{"compound": "BaIn2Al2", "space_group": "Imm2", "system": "+1.2% biaxial strain in the (001) plane", "method": "PET-OMat-S (machine-learned potential)", "energy relative to the unstrained cell [meV/atom]": 1.571, "mean in-plane stress, positive in tension [GPa]": 0.675}
{"compound": "K5NaSe3", "space_group": "No. 189", "system": "in the unit cell of Rb5NaSe3", "method": "HSE06@PBE", "computed smallest direct gap [eV]": 1.819}
{"compound": "Al3P2As", "space_group": "P3m1", "method": "r2SCAN+D3(BJ)-ATM", "bulk modulus [GPa]": 87}
{"compound": "WTe2", "system": "isolated sheet", "method": "DFT (PBE)", "electron affinity [eV]": 3.58}
{"compound": "ScHf2TaO8", "space_group": "No. 82", "method": "MACE-MPA-0 (machine-learned potential)", "volume [Å³/atom]": 11.2}
{"compound": "Ga6TeSe2S3", "system": "sheet, +1.6% uniaxial strain along a shortest lattice vector, other dimensions held", "method": "HSE06@PBE", "remark": "doubtful", "ionization energy [eV]": 6.48}
{"compound": "MnBi2VO6", "space_group": "No. 15", "method": "PBE+U", "lattice constant a [Å]": 9.550, "lattice constant b [Å]": 5.787, "lattice constant c [Å]": 9.894, "β of the conventional cell [°]": 108.4}
{"compound": "Sr2ZrHfO6", "space_group": "P4/mmm", "system": "at 4 GPa", "method": "HSE06@PBE", "computed smallest direct gap [eV]": 5.697}
{"compound": "Ba3AlPO7", "space_group": "No. 186", "method": "DFT (PBEsol)", "hole mass (harmonic mean over directions) [m_e]": 1.351}
{"compound": "Ti2AlN MAX phase", "system": "(10-10) plane strained biaxially by +1%", "method": "SevenNet-0 (machine-learned potential)", "energy relative to the unstrained cell [meV/atom]": 1.784, "mean in-plane stress, positive in tension [GPa]": 2.132}
{"compound": "Hf2ZrNbO8", "space_group": "No. 25", "system": "(010) plane strained biaxially by +2.4%", "method": "MACE-MPA-0 (machine-learned potential)", "energy relative to the unstrained cell [meV/atom]": 9.673, "mean in-plane stress, positive in tension [GPa]": 5.264}
{"compound": "Ca2Ge", "space_group": "No. 62", "system": "(001) plane strained biaxially by -0.5%", "measured": "Ca2Ge (Pnma): a = 7.734, b = 4.834, c = 9.069 Å (diffraction, on the paper's own axes)", "method": "r2SCAN meta-GGA", "lattice constant a [Å]": 7.619, "lattice constant b [Å]": 4.816, "lattice constant c [Å]": 9.054, "density [g/cm³]": 3.055, "mean distance to the nearest neighbour [Å]": 3.032, "shortest distance from Ge to its first shell of neighbours [Å]": 2.992}
{"compound": "LiAgSn2", "space_group": "No. 164", "system": "under an applied pressure of 1 GPa", "method": "DFT (PBE)", "volume [Å³/atom]": 22.6}
{"compound": "InTe", "space_group": "No. 194", "measured": "InTe (P63/mmc): band gap 2.1 eV (film, 1 layer, scanning tunnelling spectroscopy)", "method": "B3LYP", "computed smallest direct gap [eV]": 1.330}
{"compound": "PbSnSe2Te", "space_group": "No. 160", "method": "rVV10", "computed band gap [eV]": 0.00}
{"compound": "gamma-Ni", "measured": "bulk modulus 186 GPa (isothermal)", "method": "DFT (PBE)", "bulk modulus [GPa]": 199}
{"compound": "NbS2", "system": "sheet, -3% biaxial strain in its plane", "method": "DFT (PBEsol)", "work function [eV]": 5.34}
{"compound": "IrCu", "space_group": "No. 221", "method": "PET-OMAD-S (machine-learned potential)", "formation energy [eV/atom]": 0.31}
{"compound": "BaGaBO3F2", "space_group": "No. 190", "method": "SevenNet-0 (machine-learned potential)", "bulk modulus [GPa]": 64}
{"compound": "W3MoS5Se3", "space_group": "No. 156", "method": "optB88-vdW", "computed smallest direct gap [eV]": 1.275}
{"compound": "Ti4HCl", "space_group": "No. 10", "method": "PET-OMat-S (machine-learned potential)", "bulk modulus [GPa]": 103}
{"compound": "D03 Cu3Sn", "measured": "Cu3Sn (ε): formation enthalpy -30 kJ/mol", "method": "DFT (PBEsol)", "formation energy [eV/atom]": 0.05}
{"compound": "MoTaTe4", "space_group": "No. 187", "system": "under an applied pressure of 3 GPa", "method": "PBE+D3(BJ)", "lattice constant a [Å]": 3.512, "lattice constant c [Å]": 13.13, "density [g/cm³]": 9.320, "mean distance to the nearest neighbour [Å]": 2.729, "mean distance from the Ta site to its 6 nearest neighbours [Å]": 2.754}
{"compound": "calcite-type ScBO3", "space_group": "R-3c", "system": "+2.4% shear strain between [0001] and [1-100]", "method": "DFT (PBEsol)", "remark": "doubtful", "mean electron effective mass [m_e]": 1.37}